DFT results

| Crystal | Symmetry | Case | Functional | Remark | Result | measured |
|---|---|---|---|---|---|---|
| Mg3NiO4 | Pm-3m | - | DFT-PBEsol | - | calculated band gap 1.12 eV | - |
| In3GaTeSeS2 | Pm | - | hybrid DFT (HSE06) | - | calculated band gap 1.75 eV | - |
| B2 MnPd | Pm-3m | sheared by +5.4% between the [110] and [001] axes | hybrid DFT (HSE06) | not the ground state | calculated band gap 0.00 eV | unstrained MnPd (P4/mmm): band gap = 0 eV (metallic, no gap) |
| CaAl2SnO6 | R3 | - | DFT (LDA) | - | volume 10.0 Å³/atom | - |
| Ga6PAs5 | P-4m2 | - | r²SCAN0 | - | calculated smallest direct gap 2.462 eV | - |
| Ba3SrTa2Se9 | P-3m1 | - | DD-r²SCANH | - | calculated band gap 1.01 eV | - |
| FeTaF6 | Fm-3m | [001] axis strained uniaxially by -1% | DFT (r2SCAN) | - | net magnetic moment 0.38 μB/atom | - |
| GaAlTeSSe | P1 | - | HISS | - | hole mass (harmonic mean over directions) 0.774 m_e; energy of mixing from GaAlS2Se and GaAlTe2Se in the Cm structure 13.31 meV/atom | - |
| In2Al5As7 | I-4m2 | - | HISS+SOC | - | calculated band gap 2.07 eV | - |
| YTi2 | R-3m | - | hybrid DFT (HSE06) | - | lowest optical phonon at the zone centre (negative if imaginary) 97.81 cm⁻¹ | - |
| YScO4 | Cm | under biaxial strain of +2% in the (010) plane | SOGGA | - | calculated band gap 3.28 eV | - |
| SrPtAl2 | R3m | - | DFT-PBEsol | - | lowest optical phonon at the zone centre (negative if imaginary) 83.91 cm⁻¹; resistivity from phonons at 300 K (in the basal plane) 20.26 μΩ cm; resistivity from phonons at 300 K (along c) 45.73 μΩ cm; electron-phonon coupling constant λ 0.504; electrons' mean free path at 300 K 7.468 nm | - |
| Cd2ZnSe3 | I-4m2 | at 3 GPa | DFT (r2SCAN) | - | mean lattice thermal conductivity at 300 K 4.107 W/(m K); lattice thermal conductivity across the c axis at 300 K 4.593 W/(m K); mean lattice thermal conductivity at 300 K with a single isotope of each element 4.183 W/(m K) | Cd2ZnSe3 (alloy, P63mc) at ambient pressure: thermal conductivity = 2.449 W/(m K) (295 K, photopyroelectric diffusivity and effusivity) |
| Sn2Sb2Te5 | Cm | - | PBEsol+D3(BJ) | - | formation energy -0.15 eV/atom | - |
| MgAl2GeN4 | I-42m | - | hybrid DFT (HSE06) | - | calculated band gap 4.74 eV | - |
| Sr2AgAuPd2Si4 | C222 | - | hybrid DFT (HSE06) | - | volume 19.2 Å³/atom | - |